Cu2SSe (space group P-6m2) was studied in DFT (PBEsol), where its DOS within ~0.2 eV of EF equals 0.665 states/eV per atom, its mean magnitude of the group velocity on the Fermi surface equals 4.773 10⁵ m/s, its elastic modulus C11 equals 146.2 GPa, its elastic modulus C12 equals 104.4 GPa, its elastic modulus C13 equals 95.67 GPa and its elastic modulus C33 equals 146.3 GPa.
Within PET-OMAD-S (machine-learned potential), Al3GaN2As2 (space group Fmm2) is found to have a lowest optical phonon frequency at Γ (imaginary shown as negative) of 117.8 1/cm.
Within DFT (PBEsol), Zr6FeTe2 (space group P-62m) (-3% uniaxial strain along [1-100]) is found to have a unit-cell edge length a of 7.582 Å, a c lattice constant of 3.592 Å, a calculated density of 7.816 g/cc, an average nearest-neighbor distance of 2.765 Å, a distance from tellurium to the closest atom in its first coordination shell of 2.912 Å and a longest Te bond length in the first coordination shell of 3.018 Å. In the lab, unstrained Zr6FeTe2 (P-62m) shows a = 7.757, c = 3.625 Å (powder XRD).
W2TaN3 (space group R32) was studied in r2SCAN meta-GGA, where its calculated density equals 15.67 g/cc, its average nearest-neighbor distance equals 2.202 Å, its unit-cell edge length a equals 5.008 Å, its c lattice constant equals 8.644 Å and its ⟨dNN⟩ (W site, 6-fold coordination) equals 2.205 Å.
Sn2SeTe (space group P4/mmm) (+2.25% biaxial strain in the (100) plane) was studied in DFT (PBEsol), where its E_strained − E_unstrained equals 8.537 meV/atom and its average in-plane normal stress (+ tensile, − compressive) equals 2.047 GPa.
Within DFT-LDA, TiSiC2 (space group P3m1) is found to have an E_f of -0.15 eV/atom.
h-FeYO3 (space group P63/mmc) (+3% biaxial strain in the (0001) plane) was studied in r2SCAN meta-GGA (remark: not the ground state), where its magnetic moment per atom equals 1.00 μB per atom.
Within DFT-LDA, a 2D form of Sb2SeTe2 (+1.5% biaxial strain in its plane) (remark: doubtful) is found to have an electron affinity (EA) of 4.99 eV.
Zr2HfCN2 (space group P3m1) (-1% biaxial strain in the (11-20) plane) was studied in DFT (PBE), where its computed VBM–CBM gap equals 0.00 eV.
Within HSE06 hybrid DFT, luzonite AlGa3As4 (at 2 GPa) is found to have a computed VBM–CBM gap of 1.89 eV. Experiment gives Ga0.75Al0.25As (alloy, F-43m) a band gap of 1.81 eV (film, 300 K, direct, reflectivity).
GeSiCSn (space group P3m1) was studied in DFT (PBEsol), where its DOS within ~0.4 eV of EF equals 0.203 states/eV per atom.
Ge5Si7 (space group Cm) was studied in Tersoff (force field), where its K0 equals 88 GPa.
NbLi2SbO6 (space group R3) was studied in DFT (PBE), where its E_f equals -2.14 eV/atom.
SnVS4 (space group P2/m) was studied in PBE+D3(BJ) (remark: not the ground state), where its distance from vanadium to the closest atom in its first coordination shell equals 2.375 Å and its longest V bond length in the first coordination shell equals 2.393 Å.
Ta3NbO10 (space group Pm) (-1.2% biaxial strain in the (001) plane) was studied in DFT (PBEsol), where its conduction-band effective mass equals 0.57 m0.
PbCdTi2 (space group Pmmm) (+0.75% biaxial strain in the (001) plane) was studied in WC (remark: without LO-TO splitting), where its top zone-centre optical mode equals 224 1/cm.